Computed values

When TaNb2N3 (I4/mmm) is calculated with r²SCAN, the density of states within about 0.2 eV of the Fermi energy is 0.417 states/eV per atom.
We ran PW91 on YGaAl₂N₄ (P-42m, no. 111) (with the lattice vectors of InGaAl₂N₄) and found that its computed band-gap energy is 2.11 eV.
When Pb5SeTe4 (I4/mmm) is calculated with r²SCAN, the formation energy from the elements is -0.53 eV atom⁻¹.
When BPS4 (I222) (+1.2% biaxial strain in the (001) plane) is calculated with r2SCAN+D3(BJ) (remark: without LO-TO splitting), the highest optical phonon frequency at Γ is 728 cm^-1.
When CoNiO2 (R-3m) (-3.6% biaxial strain in the (0001) plane, other dimensions held) is calculated with PBEsol, the total magnetic moment per atom is 0.25 μ_B/atom.
When Mg₂SnSiN₄ (I-4, no. 82) (under biaxial strain of +3% in the (001) plane) is calculated with GLLB-SC, the computed lowest direct band-gap energy E_dir is 4.044 eV.
When Ba₂TiSnO₆ (Pmm2, no. 25) is calculated with revPBE, the computed lowest direct band-gap energy E_dir is 2.051 eV.
When Eu₂Cu₅Si₈ (P-3m1, no. 164) is calculated with PBE+U, the volume per atom is 17.1 A^3/atom.
We ran SevenNet-l3i5 (machine-learned potential) on ScBiMn₂O₆ (R3, no. 146) and found that its lowest q = 0 optical phonon frequency ν_opt (minus sign if imaginary) is 113.6 cm^-1.
When ZrO2 (Fm-3m) (on the lattice of CeO2) is calculated with PBEsol, the bulk modulus is 101 GPa. In experiments on ZrO2 (cubic, Fm-3m), the bulk modulus is 239 GPa (film, nanostructure, nanocrystalline, 5-10 nm grains, stabilizer-free, derived from indentation, nanoindentation).
We ran r²SCAN on GeBiSbTe₄ (I-4m2, no. 119) (pressure: 1 GPa) and found that its volume per atom is 31.9 A^3/atom.
When HfVMn (Imma, no. 74) is calculated with PBE, the d_max from Hf to its first coordination shell is 3.098 Å.
When WMoO₆ (P4/n, no. 85) (+2% [100] uniaxial strain) is calculated with PBEsol, the lattice parameter c is 7.919 Å, the ρ is 5.682 g cm⁻³, the average nearest-neighbor distance is 1.818 Å, the shortest Mo–X distance (X in the first shell) is 1.733 Å, the d_max from Mo to its first coordination shell is 1.901 Å and the mean transverse normal strain is -0.063 %.
When a two-dimensional crystal of MoSSe (biaxially strained in plane by -1%) is calculated with SevenNet-0 (machine-learned potential), the lowest q = 0 optical phonon frequency ν_opt (minus sign if imaginary) is 148.3 cm^-1.
We ran LDA on 1T-nickel ditelluride (P-3m1, no. 164) and found that its density of states within about 0.2 eV of the Fermi energy is 0.534 states/eV per atom and its mean Fermi speed is 6.097 10⁵ m/s.
We ran PBE on LiFe6SnGe3 (R3m) (-2.4% biaxial strain in the (0001) plane, other dimensions held) and found that its computed band-gap energy is 0.00 eV.
We ran revPBE on Si₂GeSn (P-4m2, no. 115) (+2% (001) biaxial strain, out-of-plane dimension fixed) and found that its strain-induced change in total energy is 8.321 meV atom⁻¹ and its average of the two in-plane principal stresses (tension taken as positive) is 2.425 GPa.
We ran r²SCAN on TaNbN2 (C2/m) (-2.4% uniaxial strain along [100]) and found that its volume per atom is 10.7 A^3/atom.
We ran PBEsol on InGa₂AlO₆ (Cm, no. 8) (under biaxial strain of -0.8% in the (001) plane) (remark: doubtful) and found that its hole eff. mass (directional harmonic avg.) is 3.323 mₑ.
When Ti2N2O (Cmc21) is calculated with PBE (remark: doubtful), the average nearest-neighbor distance is 1.859 Å.
We ran PBEsol+D3(BJ) on Ge₃Si₃N₈ (C2, no. 5) and found that its electron effective mass m* is 0.39 mₑ.
We ran vdW-DF-cx on Re₂FeCu (Pmm2, no. 25) (-3.6% [001] uniaxial strain) and found that its total magnetic moment per atom is 0.33 μ_B/atom.
When Ta₃Nb₄N₇ (I4/mmm, no. 139) (I4/mmm site ordering, fraction of unlike pairs = 38%) is calculated with WC (remark: doubtful: it includes the strain energy of another functional's geometry), the formation energy from the elements is -1.34 eV atom⁻¹.
We ran r²SCAN on rhombohedral bismuth and found that its volume per atom is 36.7 A^3/atom. Measurements on it find a volume of 35.38 Å³/atom (diffraction).
We ran r²SCAN on Cu2SSe (P3m1) (remark: doubtful: it includes the strain energy of another functional's geometry) and found that its formation energy from the elements is -0.24 eV atom⁻¹.
We ran PBEsol on Si₄C₃Ge (Amm2, no. 38) (-1% [001] uniaxial strain) and found that its density of states within about 0.2 eV of the Fermi energy is 0.107 states/eV per atom, its strain-induced change in total energy is 0.876 meV atom⁻¹ and its applied uniaxial stress (σ > 0 for tension) is -1.899 GPa.
We ran PET-OMat-S (machine-learned potential) on VW₂MoSi₈ (P4/mmm, no. 123) and found that its formation energy from the elements is -0.40 eV atom⁻¹.
We ran PET-OMat-S (machine-learned potential) on YAlO₃ (yttrium orthoaluminate) (R-3c, no. 167) (uniaxial ε_[0001] = +1.5%, ε_⊥ = 0) and found that its strain-induced change in total energy is 2.504 meV atom⁻¹ and its applied uniaxial stress (σ > 0 for tension) is 5.038 GPa.
We ran GFN1-xTB (tight binding) on a two-dimensional crystal of MoS₂ (molybdenum disulfide) (biaxially strained in plane by -0.8%) and found that its computed band-gap energy is 1.38 eV.
When CsCl-type CsAu (Pm-3m) (+1% uniaxial strain along [110]) is calculated with B3LYP, the computed band-gap energy is 1.96 eV. In experiments on unstrained CsAu (Pm-3m), the optical gap is 2.6 eV (optical absorption).
When Pb₂ZrGeN₄ (Cm, no. 8) (pressure: 20 GPa) is calculated with PBEsol, the a-axis length is 9.186 Å, the cell parameter along the b axis is 5.558 Å, the lattice parameter c is 5.268 Å, the ρ is 9.585 g cm⁻³, the average nearest-neighbor distance is 1.935 Å and the shortest Ge–X distance (X in the first shell) is 1.790 Å.
When chalcopyrite zinc tin phosphide (+3% [001] uniaxial strain) is calculated with PBEsol, the computed band-gap energy is 0.66 eV. As measured, ZnSnP2 (chalcopyrite, I-42d) has a band gap of 1.45 eV (300 K, direct, undoped).